First-principles data

Q: What does r²SCAN give for a neutral hafnium vacancy in rock-salt HfN (Fm-3m) (32-atom host supercell)?
A: The density of states within about 0.4 eV of the Fermi level is 0.276 states/eV per atom.

Q: What does r²SCAN give for Se substituting for P in BaZn2P2 (I4/mmm) (1 in 10)?
A: The density of states within about 0.4 eV of the Fermi level is 0.138 states/eV per atom.

Q: What does LDA give for Ti4NbN5 (C2/m)?
A: The density of states within about 0.4 eV of the Fermi level is 0.442 states/eV per atom.

Q: What does r²SCAN give for a neutral Ge interstitial in Ca3Al2Ge2 (Immm) (35-atom cell)?
A: The density of states within about 0.4 eV of the Fermi level is 0.266 states/eV per atom.

Q: What does GGA-PBEsol give for arsenic substituting for germanium in Co2Ge (Pnma) (dopant: As, 12.5%)?
A: The density of states within about 0.4 eV of the Fermi level is 1.044 states/eV per atom, the spin polarisation near the Fermi level is -14.73 %, the net spin moment of the cell is 5.479 μB and the largest spin moment on one atom is 0.511 μB.

Task: estimate the GGA-PBEsol result for Ru2FeSn (Fm-3m).
Answer: density of states within about 0.4 eV of the Fermi level 0.727 states/eV per atom, spin polarisation near the Fermi level 22.89 % and largest spin moment on one atom 3.038 μB
In the lab, it shows an ordered moment of 3.16 μB (for Fe, at 15 K, by neutron diffraction, on a powder).

Q: What does GGA-PBE give for a neutral Ir vacancy (site 2 of 3) in Ir5CoAl6 (Cmmm) (36-atom cell)?
A: The density of states within about 0.4 eV of the Fermi level is 0.286 states/eV per atom, the spin polarisation near the Fermi level is 8.02 %, the net spin moment of the cell is 0.767 μB and the largest spin moment on one atom is 0.375 μB.

Q: What does r²SCAN give for neutral carbon in an interstitial position in A15 Zr3Au (Pm-3n) (32-atom host supercell)?
A: The density of states within about 0.4 eV of the Fermi level is 0.860 states/eV per atom.

Q: What does GGA-PBEsol give for a neutral O vacancy (site 1 of 4) in Re3MoO12 (P4/mmm) (32-atom cell)?
A: The density of states within about 0.4 eV of the Fermi level is 0.280 states/eV per atom.

Q: What does LDA give for a neutral platinum vacancy in PtPd2 (I4/mmm) (27-atom host supercell) (remark: doubtful)?
A: The density of states within about 0.4 eV of the Fermi level is 1.587 states/eV per atom.

Task: estimate the GGA-PBE result for Pt substituting for Co (next to 6 Co, 3 Mo and 3 W) in WMo3Co4 (P-6m2) (25% Pt) (remark: doubtful).
Answer: density of states within about 0.4 eV of the Fermi level 1.140 states/eV per atom, net spin moment of the cell 0.000 μB, largest spin moment on one atom 0.000 μB and spin polarisation near the Fermi level -10.43 %

Task: estimate the GGA-PBEsol result for In3AlGa2As3Sb3 (P31m).
Answer: density of states within about 0.4 eV of the Fermi level 0.125 states/eV per atom and energy of mixing from InGaAsSb and InAlAsSb in the P3m1 structure 1.331 meV/atom

Q: What does r²SCAN give for neutral antisite silicon on the germanium sublattice (3-fold site) in SnSi4C3Ge2 (P3m1) (30-atom host supercell)?
A: The density of states within about 0.4 eV of the Fermi level is 0.113 states/eV per atom.

Task: estimate the GGA-PBE result for schreibersite (Fe3P).
Answer: density of states within about 0.4 eV of the Fermi level 0.914 states/eV per atom, spin polarisation near the Fermi level -32.59 % and largest spin moment on one atom 2.210 μB
Measurements on it find an ordered moment of 2.12 μB (Fe3P type, for Fe, Fe(I) site, neutron diffraction).

Task: estimate the GGA-PBE result for oxygen substituting for nitrogen in rock-salt InN (Fm-3m) (dopant: O, 6.25%).
Answer: density of states within about 0.4 eV of the Fermi level 0.055 states/eV per atom

Task: estimate the GGA-PBEsol result for a neutral Mo-on-Si antisite in MoNiSi (F-43m) (24-atom cell) (remark: doubtful).
Answer: density of states within about 0.4 eV of the Fermi level 1.013 states/eV per atom, spin polarisation near the Fermi level 4.13 %, net spin moment of the cell 1.433 μB and largest spin moment on one atom 0.124 μB

Q: What does GGA-PBEsol give for selenium substituting for nitrogen (next to 5 Hf and 1 Zr) in Hf5ZrN6 (C2/m) (dopant: Se, 16.7%)?
A: The density of states within about 0.4 eV of the Fermi level is 0.340 states/eV per atom.

Task: estimate the GGA-PBE result for a neutral carbon vacancy in Ti2CN (P4/mmm) (32-atom host supercell).
Answer: density of states within about 0.4 eV of the Fermi level 0.329 states/eV per atom

Q: What does r²SCAN give for a neutral Mo-on-Zr antisite (site 1 of 2) in Zr3MoC4 (R-3m) (32-atom cell)?
A: The density of states within about 0.4 eV of the Fermi level is 0.257 states/eV per atom.

Q: What does GGA-PBEsol give for a neutral aluminum vacancy (next to 6 Al and 4 Ir) in MoRu2Ir2Al4 (P3m1) (36-atom host supercell) (remark: doubtful: a label or description may not fit the structure that was computed)?
A: The density of states within about 0.4 eV of the Fermi level is 0.668 states/eV per atom.

Q: What does r²SCAN+rVV10 give for Ti2MnB6 (R-3m)?
A: The density of states within about 0.4 eV of the Fermi level is 0.319 states/eV per atom, the spin polarisation near the Fermi level is 57.86 % and the largest spin moment on one atom is 2.917 μB.

Q: What does rev-vdW-DF2 give for sulfur substituting for nitrogen (next to 1 Nb and 5 Ti) in ZrTi3NbN5 (I4mm) (dopant: S, 20%)?
A: The density of states within about 0.4 eV of the Fermi level is 0.420 states/eV per atom.

Q: What does GGA-PBE give for silicon substituting for arsenic (5-fold site) in LaNi2As2 (P4/nmm) (dopant: Si, 25%)?
A: The density of states within about 0.4 eV of the Fermi level is 0.539 states/eV per atom.

Q: What does LDA give for indium substituting for aluminum (next to 12 Al) in ZnAl2 (P-3m1) (site fraction 1/16)?
A: The density of states within about 0.4 eV of the Fermi level is 0.381 states/eV per atom.

Q: What does TPSS give for PtBiSb (R3)?
A: The density of states within about 0.4 eV of the Fermi level is 0.274 states/eV per atom.

Q: What does r²SCAN give for N substituting for C in Zr2AlC MAX phase (P63/mmc) (1 in 8)?
A: The density of states within about 0.4 eV of the Fermi level is 0.334 states/eV per atom.

Q: What does GGA-PBEsol give for aluminum substituting for mercury in PrHg2Cd (Fm-3m) (dopant: Al, 25%) (remark: not the ground state)?
A: The density of states within about 0.4 eV of the Fermi level is 1.685 states/eV per atom, the spin polarisation near the Fermi level is 74.52 %, the net spin moment of the cell is 4.723 μB and the largest spin moment on one atom is 2.053 μB.

Task: estimate the LDA result for a neutral aluminum vacancy in NiAl2 (P-3m1) (27-atom host supercell).
Answer: density of states within about 0.4 eV of the Fermi level 0.463 states/eV per atom

Q: What does revPBE give for Ba2ZrRuO6 (Fm-3m)?
A: The density of states within about 0.4 eV of the Fermi level is 0.292 states/eV per atom, the spin polarisation near the Fermi level is -70.13 % and the largest spin moment on one atom is 1.355 μB.

Q: What does GGA-PBEsol give for rock-salt ZrC (Fm-3m)?
A: The density of states within about 0.4 eV of the Fermi level is 0.153 states/eV per atom.

Q: What does GGA-PBE give for Al4Co (P-1)?
A: The density of states within about 0.4 eV of the Fermi level is 0.471 states/eV per atom.

Q: What does revPBE give for zirconium substituting for niobium (site 1 of 3) in TaNbP2 (Cm) (site fraction 1/9)?
A: The density of states within about 0.4 eV of the Fermi level is 0.258 states/eV per atom.